DFT results

crystal	space group	system	functional	remark	result	experimental value
TiV2NbO8	Cmm2	-	DFT-PBEsol	-	largest Ti–ligand distance in the first coordination shell 2.017 Å	-
AgAl	Cmmm	at 10 GPa	DFT (LDA)	-	DOS within ~0.2 eV of EF 0.247 states/eV per atom; mean magnitude of the group velocity on the Fermi surface 10.16 10⁵ m/s	-
WVN₂	P4/mmm	on the lattice of NbVN2	DFT-PBE	-	magnetic moment per atom 0.21 Bohr magnetons per atom	-
Ga6P4SbAs	Cm	on the lattice of In6P4SbAs	GFN1-xTB (tight binding)	-	wavenumber of the lowest-lying optical phonon at the Brillouin zone centre (negative if imaginary) 62.64 cm^-1	-
Ga4TeSeS2	Fmm2	-	DFT-r2SCAN	doubtful: the gap is so narrow that the bands may be inverted	me* 0.35 mₑ	-
Na2Zn2SiSe	P4mm	-	DFT (LDA)	doubtful: the gap is so narrow that the bands may be inverted	me* 0.13 mₑ	-
Ga3AlPAs3	Cm	-	AM05	-	formation energy -0.38 eV per atom	-
delafossite AgTaN₂	-	-	MACE-MPA-0 (machine-learned potential)	-	V/N 13.8 Å^3/atom	-
Ag3In3Bi2	Pm	+2% biaxial strain in the (001) plane, other dimensions held	DFT-r2SCAN	-	DOS within ~0.2 eV of EF 0.377 states/eV per atom; elastic strain energy 5.541 meV atom⁻¹; mean in-plane stress σ∥ (positive = tensile) 1.713 GPa	-
Cr2GeO4F2	Pnma	-	r2SCAN+rVV10	not the ground state; doubtful	hole effective mass (harmonic mean over directions) 5.590 mₑ	-
PbO	Pmn2₁	-	DFT (LDA)	-	wavenumber of the lowest-lying optical phonon at the Brillouin zone centre (negative if imaginary) 58.83 cm^-1	-
stishovite (SiO2)	P42/mnm	-	DFT-r2SCAN	-	relative total energy (C2 phase taken as zero) 92.45 meV atom⁻¹	-
GaS	Fm3̄m	-	DFT (LDA)	-	bulk modulus B0 78 GPa	GaS (P63/mmc): bulk modulus = 37 GPa
TlSe-type KInS₂	-	-	DFT-r2SCAN	-	hole effective mass (harmonic mean over directions) 1.029 mₑ	-
CdO	Fm3̄m	at 3 GPa	DFT-PBEsol	-	V/N 12.6 Å^3/atom	CdO (Fm-3m) at ambient pressure: volume = 12.94 Å³/atom (diffraction)
SnPtS₄	P2/m	+0.5% biaxial strain in the (100) plane	PBE0@PBE	-	computed band-gap energy 1.87 eV	-
Sr2TiSnO6	Fm-3m	-2% biaxial strain in the (001) plane	DFT-PBEsol	-	computed band-gap energy 3.24 eV	-
In₅P₄As	R3m	+6.75% shear strain between [0001] and [1-100]	DFT-PBEsol	-	computed band-gap energy 0.16 eV	-
RbAu	Pm-3m	-4.5% biaxial strain in the (001) plane	DFT-PBEsol	-	ρ_calc 7.520 g cm⁻³; mean nearest-neighbour distance 3.441 Å; shortest Rb–X distance (X in the first shell) 3.441 Å; largest Rb–ligand distance in the first coordination shell 3.441 Å; out-of-plane strain ε⊥ for the (001) orientation 4.840 %	unstrained RbAu (CsCl type, Pm-3m): density = 6.78 g/cm³
MgCd₂ZnTe₄	I4̄	-1% biaxial strain in the (001) plane	DFT-PBE	-	length of lattice vector a 6.415 Å; unit-cell parameter c 13.11 Å; ρ_calc 5.077 g cm⁻³; mean nearest-neighbour distance 2.741 Å; shortest Mg–X distance (X in the first shell) 2.803 Å; largest Mg–ligand distance in the first coordination shell 2.803 Å	-
sillimanite (Al₂SiO₅)	-	-	DFT-HSE06	-	computed band-gap energy 7.04 eV	band gap = 9.1 eV (single crystal, XPS valence edge plus core-level electron energy loss onset)
SnGe2Te3	Immm	-	DFT-PBEsol	-	V/N 27.4 Å^3/atom	-
In	C2/m	-	DFT-PBE	-	ρ_calc 6.857 g cm⁻³; mean nearest-neighbour distance 3.208 Å; length of lattice vector a 5.231 Å; lattice constant b 3.715 Å; unit-cell parameter c 3.447 Å; interaxial angle β in the conventional cell 123.9 deg	In (A6, I4/mmm): density = 7.31 g/cm³ (298 K)
Cu3Zn2	R-3m	+1.5% biaxial strain in the (0001) plane	PET-OMAD-S (machine-learned potential)	-	elastic strain energy 3.577 meV atom⁻¹; mean in-plane stress σ∥ (positive = tensile) 2.940 GPa	-
CdSiO₃	Cm	on the lattice of ZnSiO3	DFT-r2SCAN	-	mean nearest-neighbour distance 1.780 Å; mean distance between the Cd site and its first-shell neighbors 2.155 Å	-
HgZnCl4	-	sheet, +3% uniaxial strain in its plane, at right angles to a shortest lattice vector, other dimensions held	HSE06@PBE	-	computed minimum vertical band gap 3.822 eV	-
TaMo₂ReS₈	Pmm2	-1.5% biaxial strain in the (010) plane	r2SCAN+D3(BJ)	-	elastic strain energy 7.636 meV atom⁻¹; mean in-plane stress σ∥ (positive = tensile) -4.519 GPa	-
InAg₃O₂	Cmme	-	DFT-PBE	-	DOS within ~0.4 eV of EF 0.135 states/eV per atom	-
RuPt₅GeSi₅	Pm	-	PET-OMat-S (machine-learned potential)	without LO-TO splitting	highest phonon wavenumber at q = 0 (without LO–TO splitting) 394 cm^-1	-
Mg₂Zn₂TeSe₃	Fmm2	+1.5% biaxial strain in the (001) plane	DFT-PBEsol	-	computed minimum vertical band gap 1.358 eV	-
CoNi₃Si₈	Cmmm	+2% uniaxial strain along [001]	DFT-PBE	-	V/N 13.3 Å^3/atom	-
L10 FePt	P4/mmm	-	PET-OMat-S (machine-learned potential)	-	elastic modulus C44 191.1 GPa; Voigt-Reuss-Hill Poisson ratio ν_VRH 0.258; longitudinal sound velocity vl (polycrystalline) 5.262 km s⁻¹; aggregate shear-wave velocity VS 3.005 km s⁻¹; Debye temperature from elastic wave velocities 422.7 K	FePt (L1_0, P4/mmm): Debye temperature = 340 K (correlated Debye model)